HSE06 gives Ba₂Sc₂AsP in No. 74 an atomic volume of 32.9 A^3/atom. HSE06 predicts that LaGdCo6B4 in P6/mmm (remark: doubtful) has an atomic volume of 11.0 A^3/atom. r2SCAN+SOC predicts that A15 Ti₃Ir in No. 223 has an atomic volume of 15.6 A^3/atom. Experimentally, it has a volume of 15.71 Å³/atom (diffraction). r2SCAN predicts that strontium scandium telluride (SrScTe₃) in No. 12 has an atomic volume of 37.1 A^3/atom. r2SCAN predicts that MgNbPd₆ intermetallic in No. 123 has an atomic volume of 15.2 A^3/atom. PBEsol gives Rb₂OsO₂F₄ in No. 12 an atomic volume of 16.4 A^3/atom. PBEsol gives antiperovskite Ca3SnO in Pm-3m (-1.5% uniaxial strain along [111]) an atomic volume of 21.7 A^3/atom. When unstrained Ca3SnO (Pm-3m) is measured, the volume is 22.59 Å³/atom (diffraction). SevenNet-l3i5 (machine-learned potential) predicts that NiAl intermetallic in No. 198 has an atomic volume of 12.3 A^3/atom. Experimentally, NiAl (Pm-3m) has a volume of 11.96 Å³/atom (diffraction). HSE06 gives magnesium manganese oxide (Mg₃MnO₄) in No. 221 an atomic volume of 9.7 A^3/atom. r2SCAN predicts that LaIn₂Al intermetallic in No. 123 has an atomic volume of 25.5 A^3/atom. r2SCAN-L gives Mo₆SiAs in No. 200 an atomic volume of 15.0 A^3/atom. Tersoff (force field) predicts that WZ GaAs (+3% biaxial strain parallel to (112̄0)) has an atomic volume of 23.5 A^3/atom. Experimentally, unstrained GaAs (F-43m) has a volume of 22.59 Å³/atom (diffraction). HSE06 gives LaTi2AlC in P4/mmm an atomic volume of 18.7 A^3/atom. MACE-MPA-0 (machine-learned potential) predicts that Ca2TiPtO6 in I4/m has an atomic volume of 11.8 A^3/atom. TM predicts that BaIn2 in P63/mmc has an atomic volume of 31.4 A^3/atom. EAM (force field) gives TaPt₅ intermetallic in No. 12 (+3% biaxial strain parallel to (001)) an atomic volume of 15.9 A^3/atom. r2SCAN predicts that Ti₂TaMo₃ intermetallic in No. 10 has an atomic volume of 16.1 A^3/atom. PBEsol predicts that Cu₂ZnSiS₄ in No. 31 (+0.75% biaxial strain parallel to (001)) has an atomic volume of 17.7 A^3/atom. In experiments on unstrained Cu2ZnSiS4 (Pmn21), the volume is 18.26 Å³/atom (296 K, diffraction). MACE-MPA-0 (machine-learned potential) predicts that PdPtAg10 in C2/m has an atomic volume of 17.5 A^3/atom. revTPSS gives wurtzite AlN in P63mc (-0.75% biaxial strain in the (11-20) plane) an atomic volume of 10.4 A^3/atom. In experiments on unstrained AlN (P63mc), the volume is 10.43 Å³/atom (diffraction). r2SCAN predicts that A15 Mo₃Ir (under an applied pressure of 5 GPa) has an atomic volume of 15.1 A^3/atom. HSE06 gives zirconium nickel silicide (Zr₂NiSi₂) in No. 71 an atomic volume of 15.9 A^3/atom. r2SCAN predicts that MnP-type ZrTe has an atomic volume of 24.8 A^3/atom. Experiment gives ZrTe (Pnma) a volume of 24.20 Å³/atom (293 K, diffraction). WC gives Sr2Ag2AsPO8 in Amm2 an atomic volume of 14.4 A^3/atom.